Calculated properties

- BAM (MgAlB₁₄): DFT-r2SCAN (remark: without LO-TO splitting) highest-frequency Γ mode without LO–TO splitting 1065 1/cm
- cotunnite HfO₂ [Pnma]: DFT-r2SCAN (remark: without LO-TO splitting) highest-frequency Γ mode without LO–TO splitting 706 1/cm; vs experiment: HfO2 (P21/c): highest zone-centre phonon = 773 cm⁻¹ (Raman scattering)
- Au2SnS3 [Cmc21]: r²SCAN+rVV10 (remark: without LO-TO splitting) highest-frequency Γ mode without LO–TO splitting 386 1/cm
- thortveitite-type Ca2As2O7 [C2/m]: DFT-r2SCAN (remark: has imaginary modes; without LO-TO splitting) highest-frequency Γ mode without LO–TO splitting 933 1/cm
- BaZn₂(AsO₄)₂ [R-3]: DFT-r2SCAN (remark: without LO-TO splitting) highest-frequency Γ mode without LO–TO splitting 904 1/cm
- Sr₂CaRhO₆ [P2₁/c]: DFT-r2SCAN (remark: without LO-TO splitting) highest-frequency Γ mode without LO–TO splitting 707 1/cm
- PrBr₃ [P6₃/m]: r²SCAN+rVV10 (remark: without LO-TO splitting) highest-frequency Γ mode without LO–TO splitting 165 1/cm
- SbS₂ [C2/m]: r²SCAN+rVV10 (remark: without LO-TO splitting) highest-frequency Γ mode without LO–TO splitting 479 1/cm